Computed values

zinc-blende CdTe, -3% strain applied along the [111] axis
functional: HSE06@PBE
computed band gap: 1.2 eV
measured: unstrained CdTe (cubic, F-43m): band gap 1.45 eV

hafnium titanium niobium nitride (HfTiNb2N4) in Pmm2, -1.5% biaxial strain parallel to (001)
functional: DFT-PBEsol
computed band gap: 0.0 eV

TaGeC2 in P3m1, on the lattice of TaSiC2
functional: DFT-PBE
computed band gap: 0.0 eV

lithium indium oxide (LiInO2) in R-3m, +1.5% strain applied along the [0001] axis
functional: GW (G0W0@PBE)
computed band gap: 3.9 eV
measured: LiInO2 (I41/amd): optical gap 4.0 eV (from a Tauc plot, at an unstated temperature, by diffuse reflectance, on a powder)

MoTi2C2Si in P-6m2
functional: DFT-PBE
computed band gap: 0.0 eV

h-BN in P63/mmc, (0001) plane strained biaxially by +2%, remaining dimensions unchanged
functional: GFN1-xTB (tight binding)
computed band gap: 3.2 eV
measured: unstrained BN (hexagonal (h-BN), P63/mmc): band gap 5.8 eV (reflection)

barium aluminum hafnium oxide (BaAl2HfO6) in P4/mmm
functional: HSEsol
computed band gap: 3.4 eV

ZrPtSe4 in P2/m
functional: PBE0
computed band gap: 0.0 eV

SnSiGe2O8 in P-1
functional: GW (G0W0@PBE)
computed band gap: 4.0 eV

calcium cadmium chloride (CaCdCl4), isolated sheet, constrained to the CaZnCl4 lattice
functional: HSEsol
computed band gap: 5.7 eV

Sn2S3Se in P3m1, -1% biaxial strain parallel to (0001)
functional: PBE0@PBE
computed band gap: 1.9 eV

trigonal Se in P3221, -0.8% biaxial strain parallel to (0001)
functional: LDA (VWN)
computed band gap: 0.3 eV
measured: unstrained Se (P3121): band gap 1.8 eV (298 K)

scandium indium aluminum oxide (ScInAl2O6) in R3, (0001) plane strained biaxially by -3%, remaining dimensions unchanged
functional: DFT-PBEsol
computed band gap: 3.7 eV

LaYSc2O6 in R32
functional: DFT-HSE06
computed band gap: 5.6 eV

EuGe2-type CaSi2, -2.25% biaxial strain parallel to (11-20)
functional: DFT-r2SCAN
computed band gap: 0.0 eV
measured: unstrained CaSi2 (Cc type, tetragonal): band gap 0 eV (a metal, no gap)

SrLuCuS3 in Cmcm, +3% biaxial strain in the (001) plane, other dimensions held
functional: DFT-PBE
computed band gap: 1.4 eV